Computed values

B1 Pt2 (Pnnm), pressure: 16 GPa by GGA-PBEsol => average volume per atom 12.2 Å³/atom
cubic AlN (F-43m), pressure: 9 GPa by vdW-DF-cx => average volume per atom 10.2 Å³/atom [measured: AlN (P63mc) at ambient pressure: volume = 10.43 Å³/atom (diffraction)]
ordered Sc0.6Ga0.4N (I-4m2) by r2SCAN meta-GGA => average volume per atom 13.3 Å³/atom
Pt1 S2 Te2 Ti1 (P2/m) by rev-vdW-DF2 => average volume per atom 22.9 Å³/atom
Ba1 H1 Mg1 P1 (P4/nmm) by GGA-PBEsol => average volume per atom 21.3 Å³/atom
Ag1 C1 N1 Se1 (Pnnm) by GGA-PBEsol => average volume per atom 21.8 Å³/atom
Au2 Ge1 O4 Sr1 (I222), under uniaxial strain of -2% in the [010] direction by GGA-PBEsol => average volume per atom 15.9 Å³/atom
ordered Ga0.75Al0.25P0.5Sb0.25As0.25 (P1) by r2SCAN meta-GGA => average volume per atom 22.9 Å³/atom
Al7P6Sb (R3m) by r2SCAN meta-GGA => average volume per atom 21.6 Å³/atom
Ag4 Au3 Cu2 In3 (P3m1) by GGA-PBEsol => average volume per atom 17.3 Å³/atom
Ni5 Zn1 (Cmmm) by PET-OMat-S (machine-learned potential) => average volume per atom 11.1 Å³/atom
SrCaP4 (C2), at 1 GPa by PET-OMat-S (machine-learned potential) (remark: doubtful: it relaxed to a cell whose proportions differ from the given one's by over 8%) => average volume per atom 21.8 Å³/atom
Ca4Pd3PtZn2 (C2) by r²SCAN+rVV10 => average volume per atom 20.8 Å³/atom
Hf7 N4 Ta1 (P3m1), +0.8% isotropic strain within the (0001) plane by r2SCAN meta-GGA => average volume per atom 15.3 Å³/atom
Ag2 Al1 Te4 Zn1 (Ama2) by PET-OMat-S (machine-learned potential) => average volume per atom 31.1 Å³/atom
NaCl-type ZrS by PET-OMat-S (machine-learned potential) => average volume per atom 17.9 Å³/atom [measured: ZrS (P4/nmm): volume = 19.88 Å³/atom (diffraction)]
Na1 Se4 Ti1 (P21/c), +2% isotropic strain within the (010) plane by HSE06 hybrid DFT => average volume per atom 25.8 Å³/atom [measured: unstrained Na1 Se4 Ti1 (P21/c): volume = 23.86 Å³/atom (diffraction)]
ordered SnS0.4Se0.2Te0.4 (I4mm) by GGA-PBEsol => average volume per atom 27.8 Å³/atom
ordered Al0.25Ga0.75As0.25Sb0.75 (P3m1), +1% isotropic strain within the (0001) plane by GGA-PBEsol => average volume per atom 27.7 Å³/atom
Al5 Nb1 Ta2 (I4/mmm) by r2SCAN meta-GGA => average volume per atom 16.2 Å³/atom
A15 Mo3Si (Pm-3n) by PET-OMAD-S (machine-learned potential) => average volume per atom 14.3 Å³/atom [measured: volume = 14.61 Å³/atom (diffraction)]
X2-Sc2SiO5, -0.75% isotropic strain within the (001) plane by GGA-PBEsol => average volume per atom 11.5 Å³/atom
Al7 As2 Sb5 (R3m), -1% isotropic strain within the (0001) plane by PET-OMAD-S (machine-learned potential) => average volume per atom 26.9 Å³/atom
C3H12AlN (R3m) by r²SCAN+D3(BJ)-ATM => average volume per atom 9.3 Å³/atom
As1 Ca1 Cu1 (I41md) by r2SCAN meta-GGA => average volume per atom 20.2 Å³/atom
Mo1 Ru2 Zn1 (Fm-3m) by r2SCAN meta-GGA => average volume per atom 14.0 Å³/atom
C4 Mo1 Nb3 (I4/mmm) by MS1 => average volume per atom 11.0 Å³/atom
chalcopyrite CuAlS2 (I-42d), -1% biaxial strain in the (001) plane by r2SCAN meta-GGA => average volume per atom 18.2 Å³/atom [measured: unstrained CuAlS2 (I-42d): volume = 18.38 Å³/atom (diffraction)]
ordered Sn3PbTe0.5Se3.5 (I4/mmm) by PET-OMAD-S (machine-learned potential) => average volume per atom 27.6 Å³/atom
La3 Mn2 N3 P2 (I4/mmm) by MACE-MPA-0 (machine-learned potential) => average volume per atom 15.5 Å³/atom
Ba1 Hf1 S4 Sr1 (Cmmm), +0.5% isotropic strain within the (001) plane by GGA-PBEsol => average volume per atom 26.0 Å³/atom
hexagonal close-packed Ni by CHGNet 0.3.0 (machine-learned potential) => average volume per atom 10.7 Å³/atom [measured: Ni (Fm-3m): volume = 10.94 Å³/atom (diffraction)]